Simulation summary

Co$_{2}$Mn$_{3}$Ni$_{2}$Pt in Fmm2, (001) plane strained biaxially by +2.4%, remaining dimensions unchanged | DFT-r2SCAN (remark: doubtful: it relaxed to a cell whose proportions differ from the given one's by over 8%) | magnetic moment: 0.00 μB per atom
Pb$_{2}$SSnSrTe$_{3}$ in Pm, -1% [100] uniaxial strain | PET-OMAD-S (machine-learned potential) | energy relative to the unstrained cell: 0.308 meV/atom | uniaxial stress, positive in tension: -0.310 GPa
ordered Ge$_{0.5}$Sn$_{0.5}$S$_{0.5}$Te$_{0.5}$ in P2$_{1}$/m | WC | volume: 25.3 Å³ per atom
α-NbO2 in I41/a | LDA (VWN) | calculated smallest direct gap: 0.490 eV
Ta2Ni7 in C2/m | SevenNet-l3i5 (machine-learned potential) | shear modulus (Hill average): 71.67 GPa | Young's modulus (Hill average): 194.1 GPa | Poisson's ratio (Hill average): 0.354 | longitudinal speed of sound in a polycrystal: 5.175 km/s | transverse speed of sound in a polycrystal: 2.459 km/s | elastic Debye temperature: 359.5 K
Pd5PbAs in P4/mmm | DFT-r2SCAN | density of states within about 0.2 eV of the Fermi level: 0.444 states/eV per atom
CoInS$_{2}$ in R-3m, cell parameters taken from AuCoS$_{2}$ | DFT-r2SCAN | density of states within about 0.2 eV of the Fermi level: 0.248 states/eV per atom | mean Fermi velocity: 4.639 10⁵ m/s
ordered BeZnS$_{0.5}$Te$_{1.5}$ in Pmm2, under 1 GPa | DFT-PBEsol | calculated band gap: 1.46 eV
Pb$_{3}$Se$_{2}$Te$_{2}$Zn in Pmm2 | r2SCANh | volume: 31.1 Å³ per atom
ordered In$_{0.8}$Al$_{0.2}$P$_{0.6}$As$_{0.4}$ in Imm2 | DFT (LDA) | volume: 24.5 Å³ per atom
Ti3MoCo2 in P-3m1 | DFT-PBEsol | density of states within about 0.4 eV of the Fermi level: 0.684 states/eV per atom | spin polarisation near the Fermi level: 4.44 % | largest spin moment on one atom: 0.234 μB
AuBiCa in P6$_{3}$mc | PET-MAD-S 1.6 (machine-learned potential) | volume: 26.2 Å³ per atom; vs measured: AuBiCa (F-43m): volume = 26.80 Å³/atom (diffraction)
MnFe7 in Im-3m | MEAM (force field) (remark: without LO-TO splitting) | highest zone-center phonon: 281 cm⁻¹
1T-palladium diselenide, +1.2% [0001] uniaxial strain | DFT-PBEsol | density of states within about 0.2 eV of the Fermi level: 0.411 states/eV per atom | mean Fermi velocity: 5.722 10⁵ m/s | energy relative to the unstrained cell: 0.469 meV/atom | uniaxial stress, positive in tension: 0.687 GPa
Cs4ZnCdSb2H2 in Pm, -0.5% uniaxial strain along [001] | DFT-r2SCAN | volume: 37.5 Å³ per atom
As$_{2}$BaCdCs$_{2}$ in I4mm | MS1 | calculated band gap: 0.75 eV
Se$_{8}$Ta$_{2}$WZr in P-6m2 | r2SCAN+D3(BJ) | density of states within about 0.4 eV of the Fermi level: 0.399 states/eV per atom
CuNi$_{6}$Ti$_{5}$ in Immm | DFT-r2SCAN | density of states within about 0.4 eV of the Fermi level: 0.911 states/eV per atom
ordered InGaBiAs$_{0.5}$Sb$_{0.5}$ in C2 | mTASK | density of states within about 0.2 eV of the Fermi level: 0.015 states/eV per atom
CoSc$_{5}$ in C2/m, +1% isotropic strain within the (001) plane | DFT-PBEsol | volume: 20.9 Å³ per atom
Hf$_{4}$N$_{3}$ in C2/m | DFT-PBEsol | lowest optical phonon at the zone centre (negative if imaginary): 122.4 cm⁻¹
PbHgSn2SeS3 in Cm | MGGAC (remark: doubtful: the gap is so narrow that the bands may be inverted) | electron effective mass: 0.21 electron masses
CuNSTi in R-3m, cell parameters taken from CuHfNS | DFT-r2SCAN | mean distance to the nearest neighbour: 2.133 Å | mean distance from the Ti site to its 4 nearest neighbours: 2.072 Å
AlB2-type TaB2 in P6/mmm, +1.2% uniaxial strain along [11-20] | DFT-PBEsol | volume: 9.1 Å³ per atom; vs measured: unstrained TaB2 (P6/mmm): volume = 8.93 Å³/atom (diffraction)
Cr2B3 in Cmcm, +1.2% shear strain between [100] and [001] | PET-OMat-S (machine-learned potential) | energy relative to the unstrained cell: 0.713 meV/atom | shear stress: 2.419 GPa
Mn$_{2}$NbTe$_{6}$ in C2/m, -1.6% isotropic strain within the (010) plane | HSEsol | largest spin moment on one atom: 3.903 μB
HfO$_{8}$Sn$_{3}$ in P2 | DFT-r2SCAN | mean distance from the Sn site to its 7 nearest neighbours: 2.244 Å
Cd$_{2}$CuGaTe$_{4}$ in Pmn2$_{1}$ | DFT-PBEsol | calculated smallest direct gap: 0.395 eV
C4H6N2Te4 in P-1, at 1 GPa | LC-ωPBE | calculated band gap: 5.38 eV
AsNi$_{5}$V in P4/mmm | vdW-DF2 | formation energy: -0.13 eV per atom
PSb$_{3}$Ti in Pm | r2SCAN+SOC | calculated band gap: 0.00 eV
AlGa$_{2}$Ni$_{6}$ in C2/m | MACE-MPA-0 (machine-learned potential) | lowest optical phonon at the zone centre (negative if imaginary): -69.15 cm⁻¹